Calculated properties

When MgCuInS3 [Cm] is calculated with GGA-PBEsol, the cell volume per atom is 21.3 Å3/atom.
We ran HSE06 on TaCrSiC3 [P3m1] and found that its single-crystal elastic constant C13 is 105.6 GPa, its single-crystal elastic constant C33 is 365.1 GPa, its single-crystal elastic constant C44 is 44.29 GPa, its largest local magnetic moment (spin contribution) is 2.345 Bohr magnetons, its νH is 0.314 and its polycrystalline P-wave velocity is 6.586 km s⁻¹.
We ran GGA-PBEsol on AlGaB2N4 [R3m] and found that its hole effective mass (harmonic mean over directions) is 0.634 m_0, its Voigt–Reuss–Hill shear modulus is 136.4 GPa, its modulus of elasticity (Hill average) is 346.7 GPa, its single-crystal elastic constant C11 is 417.2 GPa and its single-crystal elastic constant C12 is 174.3 GPa.
We ran optB88-vdW on Au2NbTaLa [I-4m2] and found that its calculated energy band gap is 0.00 eV.
We ran r²SCAN on Al2Li2SiGe [P-4m2] (remark: doubtful: so small a gap may close between the k-points) and found that its calculated energy band gap is 0.10 eV.
We ran r²SCAN on Cd4SSe2Te [R3m] (biaxially strained by -2% in the (10-10) plane) and found that its cell volume per atom is 28.9 Å3/atom.
When Cd2ZnMgSTe3 [Pm] is calculated with PET-MAD-S 1.6+D3(BJ) (machine-learned potential), the formation energy per atom is -0.75 eV per atom.
We ran HISS+SOC on Rb2Ca2SbBi [P4mm] and found that its calculated energy band gap is 1.58 eV.
When Au2ZnSiSe2S2 [C2] is calculated with HSE06 (remark: doubtful: it relaxed to a cell whose proportions differ from the given one's by over 8%), the CBM effective mass is 0.24 m_0.
We ran GGA-PBEsol on AlScPAs [P-4m2] and found that its lowest zone-center optical phonon frequency (negative if imaginary) is 18.87 1/cm.
We ran PET-OMat-S+D3(BJ) (machine-learned potential) on HgRuSrH6 [R3m] and found that its single-crystal elastic constant C44 is 13.84 GPa, its νH is 0.278, its polycrystalline P-wave velocity is 3.367 km s⁻¹, its vt (polycrystal) is 1.866 km s⁻¹ and its Debye temperature from elastic constants is 278.0 K.
When Sn2Au [Pnnm] is calculated with BEEF-vdW (remark: doubtful: it relaxed to a cell whose proportions differ from the given one's by over 8%), the formation energy per atom is -0.07 eV per atom. Measurements on Sn2Au (ε, Pbca) find a formation enthalpy of -42.43 kJ/mol (273 K).
We ran GGA-PBEsol on AuRhRu2Ba2B4 [C222] and found that its cell volume per atom is 17.4 Å3/atom.
We ran GGA-PBEsol on SrBa2B2O6 [R-3m] (remark: without LO-TO splitting) and found that its highest Γ-point phonon frequency is 1210 1/cm.
When Ni3Zn2Si [R-3m] is calculated with PET-OMat-S (machine-learned potential), the incompressibility is 150 GPa.
We ran HSEsol on gamma-iron disilicide (biaxially strained by +1% in the (111) plane) and found that its cell volume per atom is 12.3 Å3/atom. Experiment gives unstrained FeSi2 (P4/mmm) a volume of 12.47 Å³/atom (diffraction).